Formula & Space group & System & expt. & Theory & Remark & Result \\
\hline
A-site-ordered spinel Cr$_{4}$CuInSe$_{8}$ & - & spins tetrahedral & - & PBEsol & - & maximum site-projected spin moment 2.786 μB; ΔE relative to the FM-initialised state 33.49 meV per Cr atom \\
AgAl$_{5}$IrY & C2/m & +1% uniaxial strain along [010] & - & HSE06 & - & density of states within about 0.4 eV of the Fermi energy 0.278 states/eV per atom; ΔE vs. the undeformed cell 0.682 meV atom⁻¹; uniaxial stress (tension positive) 1.111 GPa \\
AgInSiSe4 & I-4 & - & - & PBE0 & - & V/N 26.2 A^3/atom \\
RuCuP & F-43m & on the lattice of RuPtP & - & r2SCAN & - & mean nearest-neighbour distance 2.413 Å; mean distance between the copper site and the 4 closest atoms 2.413 Å \\
InU & P4/mmm & - & - & optB88-vdW & doubtful: it includes the strain energy of another functional's geometry & formation energy 0.16 eV per atom \\
Ge$_{2}$SSe & Pmn2$_{1}$ & -0.8% biaxial strain in the (010) plane & unstrained Ge2SSe (alloy, Pnma): smallest direct gap = 1.38 eV (polarised absorption and photoreflectance) & GW (G0W0 from PBE) & - & calculated direct gap E$_{g}$,dir 1.303 eV \\
Cl$_{6}$CoTi & R$\bar{3}$ & - & - & PBE0 & - & maximum site-projected spin moment 2.673 μB; median of the energy distribution of optical transitions 7.582 eV \\
AgGeRh$_{2}$ & Fm$\bar{3}$m & - & - & HSE06 & - & formation energy -0.28 eV per atom \\
PdRuSc$_{2}$ & Fm$\bar{3}$m & on the lattice of Sc2RuNi & - & HSE06 & - & calculated band gap 0.00 eV \\
HfO$_{3}$Sr & Cmcm & - & HfO3Sr (cubic perovskite, Pm-3m): band gap = 6.1 eV & r2SCAN & - & calculated band gap 3.89 eV \\
SiZr & Cmmm & - & - & LDA & - & density of states within about 0.2 eV of the Fermi energy 0.481 states/eV per atom; mean Fermi velocity ⟨v$_{F}$⟩ 4.331 10⁵ m/s \\
SrAg6Si2 & P4/mmm & - & - & PET-OMAD-S (machine-learned potential) & - & B$_{0}$ 89 GPa \\
C2F6Hg2O6Se2 & P-1 & at 1.5 GPa & - & rVV10 & - & effective mass of electrons 0.87 m_e \\
BaCo$_{4}$O$_{8}$Sr & P$\bar{3}$ & -3% uniaxial strain along [0001] & - & PBEsol & - & unit-cell edge length a 5.310 Å; unit cell dimension c 7.877 Å; mass per unit volume 5.082 g cm⁻³; mean nearest-neighbour distance 1.928 Å; minimum first-shell distance around Sr 2.453 Å; longest Sr bond length in the first coordination shell 2.453 Å \\
Pt$_{3}$S$_{3}$Se$_{5}$Sn & Pm & +2% biaxial strain in the (001) plane, other dimensions held & - & HSE06+D3(BJ) & - & calculated band gap 0.76 eV \\
D022 Pd$_{3}$Ta & - & at 5 GPa & - & LDA & - & density of states within about 0.2 eV of the Fermi energy 0.365 states/eV per atom; mean Fermi velocity ⟨v$_{F}$⟩ 5.289 10⁵ m/s \\
Fe$_{3}$Mn$_{3}$Ni$_{2}$Pt$_{2}$ & P4mm & at 1.5 GPa & - & HSE06 & - & density of states within about 0.2 eV of the Fermi energy 0.309 states/eV per atom; spin polarization ratio near the Fermi energy -29.36 %; maximum site-projected spin moment 4.073 μB \\
Cd$_{4}$La$_{3}$LuPd$_{8}$ & R$\bar{3}$m & - & - & r2SCAN & - & V/N 21.3 A^3/atom \\
Fe$_{4}$Ir & I4/m & +1.2% biaxial strain in the (100) plane & - & PBEsol & - & unit cell dimension c 2.869 Å; mass per unit volume 11.57 g cm⁻³; mean nearest-neighbour distance 2.457 Å; minimum first-shell distance around Ir 2.535 Å; longest Ir bond length in the first coordination shell 2.869 Å; strain along the (100) plane normal -1.130 % \\
HfMoSi & P$\bar{6}$2m & - & - & WC & - & density of states within about 0.2 eV of the Fermi energy 1.020 states/eV per atom \\
C$_{5}$H$_{4}$N$_{2}$O$_{2}$ & P2$_{1}$/m & - & - & HSE06+D3(BJ) & without LO-TO splitting & highest phonon wavenumber at q = 0 (without LO–TO splitting) 3261 cm^-1 \\
Be$_{2}$Cd$_{2}$SSe$_{3}$ & P3m1 & - & - & r2SCAN0 & - & calculated direct gap E$_{g}$,dir 3.145 eV \\
AsBaO$_{8}$PSr$_{2}$ & R3m & - & - & mBJ & doubtful & m$_{h}$* (harmonic average over directions) 3.561 m_e \\
RuPt2NiAl4 & Cmmm & -2% biaxial strain in the (010) plane & - & r2SCAN & - & density of states within about 0.2 eV of the Fermi energy 0.260 states/eV per atom; ΔE vs. the undeformed cell 7.630 meV atom⁻¹; mean in-plane stress σ$_{∥}$ (positive = tensile) -5.015 GPa \\
MnSb$_{4}$Se$_{8}$ & R$\bar{3}$m & - & - & HSEsol & - & calculated band gap 0.00 eV \\
CaCdMo$_{2}$O$_{8}$ & I$\bar{4}$ & - & - & SevenNet-l3i5 (machine-learned potential) & - & V/N 13.3 A^3/atom \\
MoPdSe$_{6}$Zr & P3m1 & - & - & HISS & - & calculated band gap 0.00 eV \\
auricupride (AuCu$_{3}$) & - & - & - & HSE06 & - & density of states within about 0.2 eV of the Fermi energy 0.252 states/eV per atom; mean Fermi velocity ⟨v$_{F}$⟩ 10.68 10⁵ m/s \\
SrCoCuZn & R3m & on the lattice of SrPdCuZn & - & PBEsol & - & B$_{0}$ 42 GPa \\
MoV3O8 & P2/m & - & - & HSE03 & - & net spin moment 0.33 μ_B/atom \\
C$_{5}$H$_{10}$N$_{10}$O$_{2}$ & P$\bar{1}$ & - & - & LDA & doubtful & m$_{h}$* (harmonic average over directions) 4.589 m_e \\
Al$_{8}$CoNi$_{2}$ & P$\bar{1}$ & - & - & HSE06 & - & density of states within about 0.4 eV of the Fermi energy 0.264 states/eV per atom \\